DFT results

- LiI (Fm-3m, cubic), (110) surface plane, 4.3 Å slab: DFT (r2SCAN) specific surface energy 0.15 J m-2
- Co2Al5 (C2/m, monoclinic): PET-OMat-S (machine-learned potential) atomic volume 13.8 Å3/atom; vs measured: Co2Al5 (P63/mmc): volume = 13.67 Å³/atom (diffraction)
- CdZnSSe (R3m), Al substituting for Zn (next to 4 S), 1 in 8: DFT-PBEsol computed largest gap near EF 0.386 eV, computed occupied-unoccupied gap 0.000 eV; vs measured: Cd0.5Zn0.5S0.5Se0.5 (wurtzite, P63mc): band gap = 2.45 eV (film, 300 K, optical transmission)
- Sn2GeTe6, two-dimensional crystal: DFT-PBE electronic density of states near the Fermi level (within about 0.4 eV) 0.587 states/eV per atom
- B1 ZrN: DFT (r2SCAN) lattice parameter along the a axis 4.588 Å, density ρ 7.239 g/cc, average nearest-neighbor distance 2.294 Å, shortest interatomic distance d_min 2.294 Å; vs measured: a = 4.575 Å, density = 7.09 g/cm³ (fcc)
- 2H-MoTe2, two-dimensional crystal, thickness 1 layer: HSE06@PBE IP 4.96 eV; vs measured: MoTe2 (P63/mmc): ionisation energy = 4.9 eV ((0001) face, photoemission)
- IrAl3 (R-3m, rhombohedral), (11-20) surface plane, 5.8 Å slab: DFT-PBEsol (remark: doubtful) electronic density of states near the Fermi level (within about 0.2 eV) 0.481 states/eV per atom
- Cd2SeTe (P3m1), (11-20) surface, 4.5 Å film: DFT (LDA) specific surface energy 0.36 J m-2
- orthorhombic BaI2, (010) surface plane, 10.9 Å slab: optB88-vdW IP 6.60 eV
- LaAlO3 (Imma, orthorhombic), Ce_{La}, Ce doping level: 12.5%: DFT-PBEsol lattice parameter along the a axis 5.336 Å, unit-cell parameter b 7.529 Å, length of lattice vector c 5.360 Å, average distance from the impurity site to the 12 nearest atoms 2.666 Å, volumetric strain based on volume per atom -0.218 %
- CdI2-type FeBr2 (P-3m1, trigonal), two-dimensional crystal, layer count 4: rVV10 net magnetic moment μ 1.33 μB per atom
- ordered In0.25Ga0.75N (Cm, monoclinic): DFT (LDA) harmonic mean of the directional hole effective masses 0.345 m_e
- CuPt-ordered GaP0.5As0.5 (R3m, rhombohedral), (11-20) surface plane, 8.0 Å slab: DFT (LDA) computed Eg (direct) 1.466 eV; vs measured: GaP0.5As0.5 (alloy, F-43m): smallest direct gap = 2.04 eV (polycrystal, 1e+17 carriers per cm³, 300 K, electroreflectance)
- TiSi (Cmmm, orthorhombic), (010) surface plane, 8.2 Å slab: DFT-PBEsol work function φ 3.66 eV
- ScInGa2Al4N8 (I4mm, tetragonal): DFT-PBE (remark: doubtful: the cell and its end members may not have kept one structure) excess enthalpy over a mechanical mixture of P4mm ScGaAl2N4 and P4mm InGaAl2N4 14.81 meV per atom
- ordered Si0.5Ge0.25Sn0.25 (P3m1, trigonal), In_{Si} (next to 1 Ge and 3 Sn), In doping level: 25%: DFT (r2SCAN) lattice parameter along the a axis 4.062 Å, length of lattice vector c 7.137 Å, average distance from the impurity site to the 4 nearest atoms 2.761 Å, volumetric strain based on volume per atom 5.324 %
- Ni2PClBr2 (Pmm2, orthorhombic), two-dimensional crystal, layer count 2: DFT (LDA) computed energy gap 0.00 eV
- InGaAlSb3 (P3m1, trigonal), Vac_{Sb}⁰ (next to 1 Al and 3 In), relative to the pure elements, supercell of 24 atoms: DFT (LDA) (remark: doubtful: it includes the strain energy of another functional's geometry) formation energy E_f 2.56 eV
- ordered W0.8Mo0.2 (R-3m, rhombohedral), (0001) surface plane, 18.2 Å slab: DFT (r2SCAN) electronic density of states near the Fermi level (within about 0.2 eV) 0.444 states/eV per atom
- double perovskite Cs2AgInF6 (Fm-3m, cubic), (110) surface plane, 12.7 Å slab: DFT-PBEsol IP 6.00 eV
- InGa3Al2P2As4 (P1, triclinic), Vac_{Al}⁰ (site 1 of 4), 24-atom supercell: DFT-PBEsol average displacement of first-nearest-neighbor atoms away from the defect site -0.268 Å, largest displacement of a host atom 0.527 Å
- Ga3P2As (I-4m2, tetragonal), (100) surface plane, 7.8 Å slab: DFT (LDA) (remark: doubtful: it includes the strain energy of another functional's geometry) specific surface energy 0.91 J m-2
- SnGe4SeTe4 (Cm, monoclinic), Vac_{Te}⁰ (site 4 of 4), 30-atom supercell: rev-vdW-DF2 (remark: doubtful) M_tot per cell 0.108 μ_B, maximum atom-resolved spin moment 0.012 μ_B
- SiO2 (Pna21), (010) surface, 7.1 Å film: DFT-PBE CBM depth below vacuum 4.52 eV; vs measured: SiO2 (amorphous): electron affinity = 0.9 eV (298 K)
- TiSnS4 (Imma, orthorhombic), (110) surface plane, 5.0 Å slab: DFT-PBE IP 5.91 eV
- ZrTiSi2Ge2 (P2, monoclinic), W_{Zr} (next to 6 Ge and 4 Si), 1 of 4 replaced: SCAN (remark: doubtful: it includes the strain energy of another functional's geometry) ΔE_sub 1.50 eV
- Ni3RuSi8 (Pm-3m, cubic): PET-OMat-S (machine-learned potential) bulk modulus B 156 GPa
- c-Si, (111) surface plane, H-capped slab of thickness 15.7 Å: DFT (r2SCAN) computed Eg (direct) 2.016 eV; vs measured: bulk Si (diamond, Fd-3m): smallest direct gap = 3.4 eV (approximate)
- β-AuSe (C2/m, monoclinic), Cl_{Se}, 1 of 18 replaced: MACE-MPA-0 (machine-learned potential) (remark: doubtful: it includes the strain energy of another functional's geometry) ΔE_sub 0.01 eV
- Zr3SnO8 (R-3, rhombohedral): PET-OMAD-S (machine-learned potential) bulk modulus B 216 GPa
- ordered Ga0.5Al0.5N (R-3m, rhombohedral): DFT-PBEsol lattice parameter along the a axis 2.924 Å, length of lattice vector c 14.33 Å, density ρ 5.856 g/cc, average nearest-neighbor distance 2.054 Å, average distance from Ga to its 6 nearest neighbors 2.096 Å
- GaAl2P3 (P3m1, trigonal), (11-20) surface plane, 7.7 Å slab: DFT-PBEsol average nearest-neighbor distance 2.333 Å, film thickness (nucleus to nucleus) 6.223 Å, shortest interatomic distance d_min 2.318 Å